- NaAuCdS₂ (P3m1): AM05 enthalpy of formation -0.49 eV/atom
- Sc₂InN₃ (P3̄m1), uniaxial strain ε = -0.5% along [0001]: G0W0+BSE BSE refractive index at 589 nm 3.109
- dititanium nitride (P3̄m1), under +2.4% shear between [112̄0] and [11̄00]: r2SCAN softest optical mode frequency at q = 0 (negative if unstable) 196.6 cm^-1
- RbCaCO₃F (P6̄m2): r2SCAN volume 15.0 A^3/atom; vs observed: RbCaCO3F (P-62m): volume 15.51 Å³/atom (293 K, diffraction)
- HfZrSnC (P3̄m1): PET-OMat-S (machine-learned potential) elastic stiffness c44 88.99 GPa, polycrystalline Poisson's ratio ν (Hill average) 0.245, longitudinal sound velocity vl (polycrystalline) 5.081 km/s, S-wave velocity of the polycrystalline material 2.954 km/s, elastic Debye temperature θD 373.4 K
- TaSiCSn (R3m): TM enthalpy of formation 0.64 eV/atom
- Pd5CdP (P4/mmm): PBEsol volume 15.1 A^3/atom
- Fe₇CoN₂ (I4/mmm): r2SCAN (remark: doubtful: two programs disagree under PBEsol) net spin moment 2.06 μ_B/atom
- Pb₃Mg₂S₅ (R3̄m): rev-vdW-DF2 (remark: doubtful: it includes the strain energy of another functional's geometry) enthalpy of formation -1.00 eV/atom
- hafnium ditelluride (P6₃mc), (0001) biaxial strain, ε = -2%: rev-vdW-DF2 DOS within ~0.2 eV of EF 0.326 states/eV per atom, total energy per atom referenced to zero strain 5.444 meV/atom, mean in-plane normal stress in the tension-positive convention -1.472 GPa
- Au₂ZnGa₂ (P3̄m1), lattice parameters set to Pt₂ZnGa₂ values: HSE06 softest optical mode frequency at q = 0 (negative if unstable) 57.20 cm^-1
- ordered Zr₀.₅Ti₀.₅N (P6̄): PET-MAD-S 1.6 (machine-learned potential) volume 11.8 A^3/atom
- silver aluminum selenide (P4₂/m): PBEsol volume 28.1 A^3/atom; vs observed: AgAlSe2 (I-42d): volume 23.83 Å³/atom (diffraction)
- TiRhSn (P6₃/mmc): PET-OMAD-S (machine-learned potential) (remark: without LO-TO splitting) highest optical phonon frequency at Γ 261 cm^-1
- aluminum niobate (I4̄m2), initial space group Imm2: RPA@r2SCAN total energy with respect to the I4̄m2 structure -0.17 meV/atom
- GaCl₂I (P1̄), 2 GPa: HSE06+D3 longest Ga bond length in the first coordination shell 2.135 angstrom, ΔV/V0 -16.82 %
- WC-type ruthenium monoboride, (101̄0) biaxial strain, ε = -2%: r2SCAN DOS within ~0.2 eV of EF 0.272 states/eV per atom, average band velocity magnitude at EF 6.929 10⁵ m/s, total energy per atom referenced to zero strain 18.62 meV/atom, mean in-plane normal stress in the tension-positive convention -15.33 GPa
- Si₄GeC₃ (P4̄3m): r2SCAN DOS within ~0.2 eV of EF 0.112 states/eV per atom
- gold (Fm3̄m): WC DOS within ~0.2 eV of EF 0.284 states/eV per atom, average band velocity magnitude at EF 13.36 10⁵ m/s
- PbP (P-3m1): rVV10 average band velocity magnitude at EF 6.818 10⁵ m/s
- ordered Mg₀.₅Cd₀.₅S₀.₂₅Se₀.₇₅ (P3m1): HSE06 calculated energy band gap 2.29 eV
- CaC₂N₂Se₂ (C2/c): PBEsol+D3(BJ) calculated energy band gap 2.77 eV
- ordered In₀.₅Ga₀.₅N (P3m1), uniaxial strain ε = -1% along [0001]: r2SCANh calculated minimum vertical band gap 1.417 eV, total energy per atom referenced to zero strain 1.115 meV/atom, uniaxial stress σ (positive in tension) -2.783 GPa; vs observed: In0.5Ga0.5N (alloy, wurtzite, P63mc): band gap 1.75 eV (film, 295 K, optical absorption)
- B₅N₃P₂ (Imm2): mBEEF energy at which optical absorption first reaches 10 per micrometre 4.000 eV, 589 nm reflectivity 21.81 %, refractive index at a wavelength of 589 nm 2.752, extinction coefficient at 589 nm 0.005, refractive index at a wavelength of 193 nm 3.286, extinction coefficient at 193 nm 1.182
- TiCuZnGa (Pmmm): LDA DOS within ~0.2 eV of EF 0.698 states/eV per atom, average band velocity magnitude at EF 3.676 10⁵ m/s
- CsCl-type MnPd, (001) biaxial strain, ε = -2.4%: HSE06 (remark: not the ground state) volume 15.6 A^3/atom; vs observed: unstrained MnPd (Pm-3m): volume 15.63 Å³/atom (diffraction)
- Cu₂ZnPbS₄ (I4̄2m): PBEsol (remark: doubtful) direction-averaged lattice contribution to the thermal conductivity at 300 K 7.919 W/mK, lattice thermal conductivity perpendicular to the c axis at 300 K 8.702 W/mK, average lattice thermal conductivity of the isotopically pure crystal at 300 K 8.015 W/mK
- Cu₃Sc₃SiSe₈ (P4̄), (001) biaxial strain, ε = -2.4%: PBEsol volume 23.5 A^3/atom
- ordered CrS₁.₅Se₀.₅ (P3m1), 2 GPa: rVV10 (remark: without LO-TO splitting) highest optical phonon frequency at Γ 479 cm^-1
- InGa₆P₇ (Imm2): PBEsol enthalpy of formation -0.37 eV/atom
- Sr₂TaNbO₇ (Cm): MACE-MPA-0 (machine-learned potential) bulk modulus 70 GPa
- Ca₃SnF₂ (Cmcm), (001) biaxial strain, ε = -0.8%: HSE06 calculated minimum vertical band gap 1.449 eV